Task: estimate the SCAN result for PbSe₂Sn(1 0 0) surface (P4/nmm) (film thickness 6.5 Å).
Answer: IP 4.69 eV

Task: estimate the PBE+D3(BJ) result for a 2D sheet of SSeW (P-3m1) (3 layers thick) (remark: doubtful).
Answer: IP 5.19 eV

Experimentally, TiO2 (phase not stated) has an ionisation energy of 7.3 eV.
Q: What does r²SCAN give for the (10-11) surface of TiO2 (P6222) (3.9 Å film)?
A: The IP is 7.80 eV.

Q: What does PBE+D3(BJ) give for a 2D sheet of BiSbTe₃ (P2/m) (1 monolayer)?
A: The IP is 5.08 eV.

Q: What does GGA-PBE give for CdTe₃Zn₂(11-20) surface (P3m1) (film thickness 4.5 Å)?
A: The IP is 5.43 eV.

Q: What does optB86b-vdW give for Al substituting for B in a sheet of boron phosphide (site fraction 1/16)?
A: The IP is 5.41 eV.

Q: What does HSE06@PBE give for a 2D sheet of ordered W₀.₅Mo₀.₅S₁.₂₅Se₀.₇₅ (Cm) (1 monolayer) (remark: doubtful)?
A: The IP is 5.45 eV.

Q: What does GGA-PBE give for clinopyroxene magnesium metagermanate(0 0 1) surface (film thickness 7.7 Å)?
A: The IP is 6.43 eV.

Q: What does GGA-PBE give for a sheet of Bi3SbSe3Te3 (remark: doubtful)?
A: The IP is 5.66 eV.

Task: estimate the LAK result for As₂Ga₃Sb(11-20) surface (P3m1) (film thickness 8.4 Å).
Answer: IP 5.03 eV

Task: estimate the r²SCAN result for β-silicon carbide(1 1 0) surface (6.2 Å film with H-terminated surfaces).
Answer: IP 5.37 eV

Task: estimate the optB86b-vdW result for a 2D sheet of ordered Hf₀.₅Zr₀.₅SSe (C2/m) (2 layers thick).
Answer: IP 5.83 eV

Q: What does HSE06@PBE give for chalcopyrite AGS(1 1 0) surface (film thickness 10.0 Å)?
A: The IP is 6.77 eV.

Q: What does LDA+U give for a 2D sheet of ferric oxychloride (Pmmn) (3 layers thick) (remark: not the ground state)?
A: The IP is 7.23 eV.

Task: estimate the r2SCAN+D3(BJ) result for a 2D sheet of ordered InSe₀.₅S₀.₅ (P6₃mc) (2 layers thick) (remark: doubtful).
Answer: IP 6.28 eV

Task: estimate the GGA-PBEsol result for ordered Mg₀.₅Zn₀.₅O(0 1 0) surface (Pmmn) (film thickness 4.2 Å).
Answer: IP 5.26 eV

Task: estimate the LDA result for ordered Zr₀.₂₅Hf₀.₇₅O₂(0 1 0) surface (Cmmm) (film thickness 6.9 Å).
Answer: IP 7.70 eV

Experiment gives the (110) surface of ZnTe (F-43m) an ionisation energy of 5.76 eV ((110) face).
Task: estimate the HSE result for cubic zinc telluride(1 1 0) surface (film thickness 10.9 Å).
Answer: IP 5.73 eV

Q: What does r2SCAN+D3(BJ) give for a sheet of Ga2TeSe (R3m) (2 layers) (remark: doubtful)?
A: The IP is 5.02 eV.

Task: estimate the GGA-PBE result for a film with its surfaces parallel to the (11-20) planes of CMgSnTe (slab thickness of about 8 Å, indexed in the ordered cell, Te atoms nearest the surface replaced with Se).
Answer: IP 4.50 eV

Experimentally, MoS2 (2H monolayer, P63/mmc) has an ionisation energy of 6.02 eV (monolayer, UPS).
Task: estimate the LAK result for a 2D sheet of 3R-molybdenum(IV) sulfide (2 layers thick) (remark: doubtful).
Answer: IP 5.70 eV

Q: What does HSE06@PBE give for ferroelectric LN(11-20) surface (film thickness 5.1 Å)?
A: The IP is 7.52 eV.

Task: estimate the GGA-PBEsol result for a film with its surfaces parallel to the (100) planes of lanthanum gallate (thickness ~8 Å, S replacing the outermost O atoms).
Answer: IP 6.49 eV

Q: What does PBE+D3 give for a sheet of MgZnBr4 (P2/m) (2 layers)?
A: The IP is 7.10 eV.